Simulation summary

| Compound | Space group | Case | observed | Method | Remark | Result |
|---|---|---|---|---|---|---|
| WNbCN(010) slab | Cm, #8 | slab thickness = 4.4 Å | - | DFT (LDA) | - | average nearest-neighbor distance ⟨d$_{NN}$⟩ 2.053 angstrom; vertical distance between the film's topmost and bottommost nuclei 2.837 angstrom; minimum atomic pair distance r$_{min}$ 1.974 angstrom |
| InGaS$_{3}$ | R$\bar{3}$, #148 | - | - | DFT-r2SCAN | - | average high-frequency dielectric constant 8.492; isotropically averaged refractive index n(λ → ∞) 2.914 |
| Ga2NP | P3m1 | Te substituting for P, 1 in 9 | - | DFT-r2SCAN | - | ΔE$_{sub}$ 1.76 eV |
| alpha-germanium(II) selenide | - | 2D sheet, layer count 2 | - | rVV10 | - | cleavage energy E$_{cl}$ 0.51 J/m² |
| Al$_{5}$Co$_{2}$(110) slab | C2/m, #12 | slab thickness = 10.4 Å | - | DFT (LDA) | - | average nearest-neighbor distance ⟨d$_{NN}$⟩ 2.383 angstrom; vertical distance between the film's topmost and bottommost nuclei 9.307 angstrom; minimum atomic pair distance r$_{min}$ 2.270 angstrom |
| NiFe$_{3}$O$_{4}$ | Pmmm, #47 | +1% biaxial strain in the (001) plane ({110} of the parent cubic lattice) | - | DFT-PBEsol | - | max. atomic spin moment m$_{s}$ 3.662 Bohr magnetons |
| InScN$_{2}$ | R$\bar{3}$m, #166 | substitutional hafnium impurity at the scandium site, sublattice concentration 1/7 | - | DFT-PBE | - | a-axis length 3.281 angstrom; length of lattice vector c 15.90 angstrom; ⟨d$_{NN}$⟩ (dopant site, 6-fold coordination) 2.232 angstrom; relative change in volume per atom 0.576 % |
| VIrO4 | Cmmm | (100) surface, 12.6 Å film | - | RPBE | - | computed band gap E$_{g}$ 0.00 eV |
| AlInPAs(11$\bar{2}$0) slab | R3m, #160 | slab thickness = 8.2 Å | - | PBEsol+D3 | - | ionisation energy 5.23 eV |
| AuLa(010) slab | Cmcm, #63 | slab thickness = 17.0 Å | - | vdW-DF | - | surface energy per unit area 0.95 J/m² |
| SnMn$_{3}$ | P6$_{3}$/mmc, #194 | - | - | MACE-MPA-0 (machine-learned potential) | - | formation energy 0.09 eV atom⁻¹ |
| TiZrSe$_{4}$ | P2/m, #10 | - | - | MACE-MPA-0 (machine-learned potential) | doubtful: it includes the strain energy of another functional's geometry | formation energy -1.18 eV atom⁻¹ |
| FeMnV$_{2}$ | P4/mmm, #123 | - | - | DFT (LDA) | - | magnetic moment per atom 0.09 μB per atom |
| GeSiN$_{2}$O | Cm, #8 | - | - | DFT-PBE | - | computed band gap E$_{g}$ 3.49 eV |
| PdCoSi$_{2}$ | P2$_{1}$, #4 | - | - | SevenNet-0 (machine-learned potential) | - | cell volume per atom 12.6 Å3/atom |
| Sn$_{4}$PbSe$_{5}$ | I4/mmm, #139 | - | - | PET-OMAD-S (machine-learned potential) | - | Voigt–Reuss–Hill shear modulus 21.96 GPa; E$_{VRH}$ 57.47 GPa; C11 79.81 GPa; C12 60.08 GPa; C13 10.19 GPa; C33 129.5 GPa |
| beta-mercury(II) sulfide | - | - | volume = 25.05 Å³/atom (diffraction) | Stillinger-Weber (force field) | - | cell volume per atom 25.1 Å3/atom |
| Cr$_{3}$VTe$_{6}$ | R$\bar{3}$, #148 | - | - | revPBE | doubtful: it includes the strain energy of another functional's geometry | formation energy -0.29 eV atom⁻¹ |
| SnZr$_{2}$GeSi$_{2}$N$_{8}$ | Pm, #6 | - | - | MS2 | - | m$_{e}$* 0.55 m0 |
| Cd$_{2}$Au$_{3}$(001) slab | C2/m, #12 | slab thickness = 4.7 Å | - | DFT-PBEsol | - | work function 4.32 eV |
| MoCaSrBaO$_{6}$ | F$\bar{4}$3m, #216 | - | - | DFT-r2SCAN | doubtful | harmonic mean of the directional hole effective masses 1.692 m0 |
| BN | P-6m2 | sheet, 2 layers | BN (cubic, F-43m): electron affinity = -0.3 eV | DFT (LDA) | doubtful | electron affinity (EA) 1.84 eV |
| Al$_{3}$NO$_{3}$ | R$\bar{3}$m, #166 | neutral aluminum vacancy defect (next to 1 N and 3 O), periodic cell with 28 atoms | - | DFT-HSE06 | - | total magnetic moment per cell 3 Bohr magnetons; max. atomic spin moment m$_{s}$ 0.642 Bohr magnetons |
| sodium yttrium sulfide (NaYS$_{2}$) | R$\bar{3}$m, #166 | substitutional magnesium impurity at the yttrium site, sublattice concentration 1/7 | - | DFT-PBE | - | a-axis length 3.953 angstrom; length of lattice vector c 20.01 angstrom; ⟨d$_{NN}$⟩ (dopant site, 6-fold coordination) 2.691 angstrom; relative change in volume per atom -1.517 % |
| In$_{2}$Mg(010) slab | C2/m, #12 | slab thickness = 4.3 Å | - | r2SCAN+D3(BJ) | - | work function 3.78 eV |
| Li2O | R-3m | neutral Li vacancy, under +1.6% of biaxial strain in the (111) plane, 24-atom cell | - | DFT-r2SCAN | - | total magnetic moment per cell 1 Bohr magnetons; max. atomic spin moment m$_{s}$ 0.186 Bohr magnetons |
| nickel sulphide (NiS) | Fm$\bar{3}$m, #225 | (110) facet, slab thickness = 13.2 Å | - | DFT (LDA) | doubtful: it includes the strain energy of another functional's geometry | surface energy per unit area 1.08 J/m² |
| zinc-blende MgSe | F-43m | (110) surface, 6.3 Å film | bulk MgSe (zinc blende, F-43m): band gap = 4.05 eV (300 K) | HSE06@PBE | - | computed smallest direct gap 3.642 eV |
| ZnBe$_{3}$S$_{2}$Te$_{2}$(11$\bar{2}$0) slab | R3m, #160 | slab thickness = 9.6 Å | - | DFT-PBE | - | computed band gap E$_{g}$ 1.81 eV |
| CrB-type VB | Cmcm | (001) surface, 8.9 Å film | - | DFT-PBEsol | - | work function 4.01 eV |
| 2H graphite (carbon) | - | neutral single vacancy (site 2 of 2), periodic cell with 36 atoms | - | DFT-PBE | - | computed E$_{gap}$ (HOMO-LUMO) 0.000 eV |
| beta-gallium monoselenide | P6$_{3}$/mmc, #194 | neutral copper at an interstitial site, periodic cell with 32 atoms | - | PBE+D3 | doubtful | total magnetic moment per cell 0.000 Bohr magnetons; max. atomic spin moment m$_{s}$ 0.000 Bohr magnetons |